Simulation summary

With LDA, we obtain for WMoRu$_5$Ir (space group No. 38) (+3.6% shear, axes [100] and [001]) a calculated energy gap of 0.00 eV.
With rigid-ion Morse (force field), we obtain for SrCu2O2 (space group I41/amd) (+3% biaxial strain in the (001) plane) (remark: doubtful: it relaxed to a cell whose proportions differ from the given one's by over 8%) a strain energy of 6.476 meV per atom and an avg. in-plane stress (+ = tension) of 2.330 GPa.
Calculations on Ni2Cu3 (space group C2/m) (+2% biaxial strain in the (001) plane, other dimensions held) with PBE yield a ⟨d$_{NN}$⟩ of 2.526 angstrom, a shortest Cu–X distance (X in the first shell) of 2.522 angstrom and a distance from Cu to its farthest first-shell neighbor of 2.589 angstrom.
Calculations on monoclinic NbHfO4 (space group P21/c) with SevenNet-0 (machine-learned potential) yield a lowest Γ-point phonon frequency excluding acoustic modes (imaginary reported as negative) of 34.82 cm^-1.
Calculations on AgInBi2 (space group Immm) with PBEsol+D3(BJ) (remark: doubtful: it includes the strain energy of another functional's geometry) yield a formation energy from the elements of 0.15 eV atom⁻¹.
Calculations on InGaBN$_3$ (space group No. 8) with PBEsol yield a volume per atom of 10.4 Å3/atom.
Calculations on RbLiSO (space group No. 156) with PBE+D3 yield a volume per atom of 23.2 Å3/atom.
With PBEsol, we obtain for MgZnO$_2$ (space group No. 166) a volume per atom of 9.5 Å3/atom.
With PET-OMAD-S (machine-learned potential), we obtain for NbWMo$_2$ (space group No. 6) a polycrystalline shear modulus in the Voigt-Reuss-Hill approximation of 87.49 GPa and an aggregate Young's modulus Y (VRH) of 234.2 GPa.
With RPBE, we obtain for cubic SrZrO3 (space group Pm-3m) a volume per atom of 14.9 Å3/atom. Experiment gives SrZrO3 (Pnma) a volume of 13.79 Å³/atom (diffraction).
Calculations on trigonal Al3Co8Er (space group P3m1) with PBE yield a unit-cell edge length a of 4.772 angstrom and a unit-cell parameter c of 7.826 angstrom.
Calculations on LuMn$_4$As$_2$ (space group No. 136) with PBE yield a magnetic moment of 0.00 μB/atom.